Computed values

1. orthorhombic germanium monosulfide (space group Pnma, orthorhombic), +3.6% shear strain between [100] and [010]: r2SCAN+rVV10 directionally averaged hole effective mass (harmonic mean) 0.992 mₑ, ΔE vs. the undeformed cell 2.031 meV atom⁻¹, τ 0.842 GPa; vs measured: unstrained GeS (orthorhombic layered, Pnma): hole mass 1.59 m_e (along b, 77 K, ARPES)
2. Sn3STe2 (space group Cm): optB88-vdW directionally averaged hole effective mass (harmonic mean) 0.122 mₑ
3. BaZrN$_{2}$ (space group I$\bar{4}$2d, tetragonal): DFT (LDA) directionally averaged hole effective mass (harmonic mean) 0.891 mₑ
4. ordered GaTe$_{0.5}$Se$_{0.5}$ (space group P3m1, trigonal): BEEF-vdW directionally averaged hole effective mass (harmonic mean) 0.339 mₑ, Voigt–Reuss–Hill shear modulus 11.36 GPa, E$_{Hill}$ 27.36 GPa, second-order elastic constant C$_{11}$ 68.16 GPa, second-order elastic constant C$_{12}$ 14.81 GPa
5. m-hafnia, +4.5% shear strain between [010] and [001]: DFT-r2SCAN (remark: doubtful) directionally averaged hole effective mass (harmonic mean) 2.636 mₑ
6. SrAg2S2 (space group I4/mmm): WC (remark: doubtful) directionally averaged hole effective mass (harmonic mean) 0.574 mₑ
7. BaHSI (space group P63mc): DFT-HSE06 (remark: doubtful) directionally averaged hole effective mass (harmonic mean) 4.676 mₑ
8. Mg$_{2}$La$_{3}$AlO$_{8}$ (space group Amm2, orthorhombic): MGGAC (remark: doubtful) directionally averaged hole effective mass (harmonic mean) 2.107 mₑ
9. Na$_{2}$PbHfSe$_{4}$ (space group P2/m, monoclinic): SCAN+rVV10 directionally averaged hole effective mass (harmonic mean) 0.388 mₑ
10. C$_{8}$H$_{6}$N$_{2}$O$_{2}$Se$_{4}$ (space group P$\bar{1}$, triclinic), +1.6% biaxial strain in the (100) plane, other dimensions held: mTASK directionally averaged hole effective mass (harmonic mean) 0.685 mₑ
11. Be$_{4}$CdTe$_{5}$ (space group I$\bar{4}$m2, tetragonal): mBJ directionally averaged hole effective mass (harmonic mean) 0.427 mₑ, median ħω of optical transitions 5.544 eV
12. CuAg$_{3}$Zn$_{2}$Si$_{2}$S$_{8}$ (space group P1, triclinic), -2% uniaxial strain along [010]: DFT-r2SCAN directionally averaged hole effective mass (harmonic mean) 0.867 mₑ, ΔE vs. the undeformed cell 1.678 meV atom⁻¹, uniaxial stress σ (positive in tension) -1.286 GPa
13. La$_{3}$CuSiS$_{7}$ (space group P6$_{3}$, hexagonal): DFT-PBEsol directionally averaged hole effective mass (harmonic mean) 1.160 mₑ
14. cubic cesium lead tribromide (space group Pm$\bar{3}$m, cubic), +1% uniaxial strain along [110], other dimensions held: SCAN directionally averaged hole effective mass (harmonic mean) 0.170 mₑ, ΔE vs. the undeformed cell -0.165 meV atom⁻¹, uniaxial stress σ (positive in tension) 0.325 GPa; vs measured: unstrained CsPbBr3 (Pnma): hole mass 0.26 m_e (angle-resolved photoelectron spectroscopy)
15. MgNbFeAl (space group F$\bar{4}$3m, cubic), on the lattice of MgNbRuAl: DFT (LDA) (remark: doubtful) directionally averaged hole effective mass (harmonic mean) 0.930 mₑ
16. scheelite-type zirconium germanate, -1.5% biaxial strain in the (001) plane, other dimensions held: DFT-PBEsol (remark: doubtful) directionally averaged hole effective mass (harmonic mean) 1.414 mₑ